Computed values

Within DFT (PBE), Cu3Sn (space group Pmmn) (+0.8% biaxial strain in the (001) plane) is found to have a volume of 14.7 Å³ per atom. As measured, unstrained Cu3Sn (Pmmn) has a volume of 14.05 Å³/atom (diffraction).
VWN2Se2 (space group P4/mmm) (+3% biaxial strain in the (001) plane) was studied in PBE+D3(BJ), where its volume equals 14.7 Å³ per atom.
Within r2SCAN+rVV10, SnS (tin sulfide) (space group P6₃/mmc) is found to have a longitudinal speed of sound in a polycrystal of 4.023 km/s, a transverse speed of sound in a polycrystal of 2.107 km/s and an elastic Debye temperature of 241.8 K. Experiment gives SnS (Pnma) a longitudinal speed of sound of 3715 m/s, or 3.715 km/s (ultrasonic pulse echo), a transverse speed of sound of 1701 m/s, or 1.701 km/s (ultrasonic pulse echo) and a Debye temperature of 198 K (from elastic constants, ultrasonic pulse echo).
Within Tersoff (force field), zinc-blende Si₀.₅Ge₀.₅ (external pressure of 3 GPa) (remark: without LO-TO splitting) is found to have a top optical phonon of 466 cm⁻¹. In the lab, Si0.5Ge0.5 (diamond-type random alloy, Fd-3m) shows a highest zone-centre phonon of 490 cm⁻¹ (film, 300 K, Raman scattering).